Compound; Space group; System; Theory; Remark; Computed band gap [eV]; experimental value
Cr2Co2SiGe; P-6m2; 1 + 1 superlattice; WC; -; 0.0; -
BiInAsP; R3m; 4 + 4 superlattice; GGA-PBEsol; -; 0.0; -
full-Heusler MnFe2Si; -; -; rMS-RPBEl; -; 0.0; -
As2 Ca2 Eu2 O1; Cmm2; 2/2 superlattice; HSE12s; doubtful; 1.2; -
LaYIr2AlGa2; Cm; 1 + 1 superlattice; HSE; -; 0.0; -
Au1 Cu1 Ga1 La1 Sn1; P4/nmm; 1/1 superlattice; GGA-PBEsol; -; 0.0; -
Br4 Cu1 In1; I-4; -; GW (G0W0@r2SCAN); -; 2.8; -
S1 Sb2 Se2; -; nanosheet, bilayer, 180° twist, Se on top of Se; HSE03; -; 0.7; -
Al1 Cd1 Ga1 Ti1; Pmmm; 1/1 superlattice; HSE; -; 0.0; -
lanthanum orthotantalate; P2/c; -; rev-vdW-DF2; -; 3.9; -
As1 Lu1 N1 Sc1; P2/m; 1/1 superlattice; HSE; -; 0.0; -
magnesium tin nitride; Cm; -; PBEsol+D3(BJ); -; 0.6; MgSnN2 (alloy, Fm-3m): band gap = 2.3 eV